Simulation summary

We ran DFT (PBE) on trigonal Ti3W3Al2C4 (P-3m1, no. 164) and found that its D(E) averaged from about 0.4 eV below to about 0.4 eV above E_F is 0.357 states/eV per atom.
We ran DFT (PBEsol) on Ta2VNb3C6 (C2/m) (+0.75% biaxial strain in the (100) plane) and found that its D(E) averaged from about 0.4 eV below to about 0.4 eV above E_F is 0.394 states/eV per atom, its total energy per atom referenced to zero strain is 2.864 meV/atom and its mean in-plane normal stress in the tension-positive convention is 5.847 GPa.
We ran BLYP on tetragonal Mo3P (I-42m, no. 121) (-1.6% uniaxial strain parallel to [100]) and found that its D(E) averaged from about 0.4 eV below to about 0.4 eV above E_F is 0.701 states/eV per atom.
We ran DFT (PBEsol) on monoclinic TiMoN2 (C2/m, no. 12) (+0.8% isotropic strain within the (100) plane) and found that its D(E) averaged from about 0.4 eV below to about 0.4 eV above E_F is 0.358 states/eV per atom, its total energy per atom referenced to zero strain is 2.636 meV/atom and its mean in-plane normal stress in the tension-positive convention is 5.499 GPa.
When monoclinic Ti2VCN2 (C2/m, no. 12) (-1.5% isotropic strain within the (100) plane) is calculated with DFT (PBEsol), the D(E) averaged from about 0.4 eV below to about 0.4 eV above E_F is 0.423 states/eV per atom and the mean in-plane normal stress in the tension-positive convention is -9.387 GPa.
When monoclinic PtNi4CuAl6 (Pm, no. 6) (+1.5% uniaxial strain parallel to [010]) is calculated with DFT (PBE), the D(E) averaged from about 0.4 eV below to about 0.4 eV above E_F is 0.330 states/eV per atom.
When trigonal Fe5Pd (P-3m1, no. 164) is calculated with DFT (PBE) (remark: not the ground state), the D(E) averaged from about 0.4 eV below to about 0.4 eV above E_F is 1.158 states/eV per atom, the spin polarisation near the Fermi level is -64.04 % and the largest on-site spin moment is 2.804 μB.
When orthorhombic NbW3Se8 (Pmm2, no. 25) (-3% uniaxial strain parallel to [100]) is calculated with PBE+D3(BJ), the D(E) averaged from about 0.4 eV below to about 0.4 eV above E_F is 0.283 states/eV per atom, the total energy per atom referenced to zero strain is 11.41 meV/atom and the uniaxial stress σ (positive in tension) is -6.110 GPa.
We ran GFN1-xTB (tight binding) on orthorhombic AlB6N6As (Fmm2, no. 42) and found that its D(E) averaged from about 0.4 eV below to about 0.4 eV above E_F is 0.137 states/eV per atom.
Experimentally, Mn3ZnC (Pm-3m) has an ordered moment of 1.3 μB (powder, for Mn, 295 K, neutron diffraction). We ran AM05 on antiperovskite Mn3ZnC (FM) and found that its D(E) averaged from about 0.4 eV below to about 0.4 eV above E_F is 0.825 states/eV per atom, its spin polarisation near the Fermi level is -27.02 % and its largest on-site spin moment is 2.227 μB.
When AgGaTe2 (Ama2) is calculated with PBE+D3(BJ), the D(E) averaged from about 0.4 eV below to about 0.4 eV above E_F is 0.181 states/eV per atom and the energy per atom referenced to the I-42d atomic arrangement is 49.66 meV/atom.
We ran DFT (PBE) on rhombohedral Mo3IrO8 (R-3, no. 148) (-0.8% isotropic strain within the (0001) plane) and found that its D(E) averaged from about 0.4 eV below to about 0.4 eV above E_F is 0.362 states/eV per atom, its spin polarisation near the Fermi level is 42.50 %, its largest on-site spin moment is 0.907 μB, its total energy per atom referenced to zero strain is 2.159 meV/atom and its mean in-plane normal stress in the tension-positive convention is -4.209 GPa.
We ran DFT (LDA) on orthorhombic CoNi4Si10 (Immm, no. 71) (+2.4% isotropic strain within the (001) plane) and found that its D(E) averaged from about 0.4 eV below to about 0.4 eV above E_F is 0.244 states/eV per atom.
We ran DFT (LDA) on Au3Cu3Sn5In (P3m1) and found that its D(E) averaged from about 0.4 eV below to about 0.4 eV above E_F is 0.345 states/eV per atom.
In the lab, Ni2MnIn (Fm-3m) shows an ordered moment of 3.7 μB (for Mn, 15 K, XMCD). When Heusler Ni2MnIn is calculated with DFT (PBEsol), the D(E) averaged from about 0.4 eV below to about 0.4 eV above E_F is 0.699 states/eV per atom, the spin polarisation near the Fermi level is -28.45 % and the largest on-site spin moment is 3.489 μB.
We ran DFT (LDA) on TaMoSe3Te (P3m1) and found that its D(E) averaged from about 0.4 eV below to about 0.4 eV above E_F is 0.416 states/eV per atom and its largest on-site spin moment is 0.000 μB.
When hexagonal NbTi3O8 (P6_3mc, no. 186) is calculated with GFN1-xTB (tight binding), the D(E) averaged from about 0.4 eV below to about 0.4 eV above E_F is 0.405 states/eV per atom and the total-energy difference E − E_C2/m is 136.7 meV/atom.
We ran DFT (r2SCAN) on Ir2AgCuAl12 (P3m1) (at 5 GPa) and found that its D(E) averaged from about 0.4 eV below to about 0.4 eV above E_F is 0.315 states/eV per atom.
We ran DFT (PBE) on orthorhombic HfNb3O8 (Immm, no. 71) (+1.2% isotropic strain within the (010) plane) and found that its D(E) averaged from about 0.4 eV below to about 0.4 eV above E_F is 0.563 states/eV per atom, its total energy per atom referenced to zero strain is 5.229 meV/atom and its mean in-plane normal stress in the tension-positive convention is 5.916 GPa.
We ran LAK on orthorhombic FeCoB (Amm2, no. 38) (+3% uniaxial strain parallel to [100]) and found that its D(E) averaged from about 0.4 eV below to about 0.4 eV above E_F is 0.554 states/eV per atom, its spin polarisation near the Fermi level is -47.58 % and its largest on-site spin moment is 2.981 μB.
We ran DFT (PBE) on orthorhombic Mg10AlAs (Amm2, no. 38) and found that its D(E) averaged from about 0.4 eV below to about 0.4 eV above E_F is 0.389 states/eV per atom.
When monoclinic HfMo2N3 (C2/m, no. 12) (+1.6% uniaxial strain parallel to [010]) is calculated with optB86b-vdW, the D(E) averaged from about 0.4 eV below to about 0.4 eV above E_F is 0.364 states/eV per atom.
We ran DFT (PBEsol) on Hf5NbC6 (C2/m) (+1% biaxial strain in the (001) plane) and found that its D(E) averaged from about 0.4 eV below to about 0.4 eV above E_F is 0.191 states/eV per atom.
When monoclinic Ti4S4SeTe3 (Pm, no. 6) is calculated with DFT (PBE), the D(E) averaged from about 0.4 eV below to about 0.4 eV above E_F is 0.547 states/eV per atom.
We ran rev-vdW-DF2 on monoclinic Pd2Se3S (P2_1, no. 4) (+0.75% isotropic strain within the (001) plane) and found that its D(E) averaged from about 0.4 eV below to about 0.4 eV above E_F is 0.301 states/eV per atom and its mean in-plane normal stress in the tension-positive convention is 0.880 GPa.
We ran DFT (PBEsol) on monoclinic RhMnS4 (P2_1/c, no. 14) (remark: doubtful) and found that its D(E) averaged from about 0.4 eV below to about 0.4 eV above E_F is 0.174 states/eV per atom.
We ran DFT (r2SCAN) on monoclinic Mn3Co2Ni7 (P2/m, no. 10) (+1.6% isotropic strain within the (001) plane) and found that its D(E) averaged from about 0.4 eV below to about 0.4 eV above E_F is 0.678 states/eV per atom, its spin polarisation near the Fermi level is -38.45 % and its largest on-site spin moment is 3.444 μB.
When monoclinic Be2NiZnAl2 (Pm, no. 6) is calculated with DFT (LDA), the D(E) averaged from about 0.4 eV below to about 0.4 eV above E_F is 0.324 states/eV per atom.
When orthorhombic AgF2 ((001) biaxial strain, ε_∥ = +3%, ε_⊥ = 0) is calculated with rev-vdW-DF2, the D(E) averaged from about 0.4 eV below to about 0.4 eV above E_F is 0.502 states/eV per atom, the total energy per atom referenced to zero strain is 9.485 meV/atom and the mean in-plane normal stress in the tension-positive convention is 3.863 GPa.
When Mo6TlSe8 (R-3) is calculated with DFT (r2SCAN), the D(E) averaged from about 0.4 eV below to about 0.4 eV above E_F is 0.451 states/eV per atom.
We ran DFT (r2SCAN) on monoclinic Pt7NiGe3Si5 (Pm, no. 6) (+2.4% isotropic strain within the (001) plane) and found that its D(E) averaged from about 0.4 eV below to about 0.4 eV above E_F is 0.248 states/eV per atom.
When rhombohedral TaNbCo4 (R-3m, no. 166) (+1.5% isotropic strain within the (0001) plane) is calculated with AM05, the D(E) averaged from about 0.4 eV below to about 0.4 eV above E_F is 1.501 states/eV per atom, the spin polarisation near the Fermi level is -6.15 % and the largest on-site spin moment is 0.281 μB.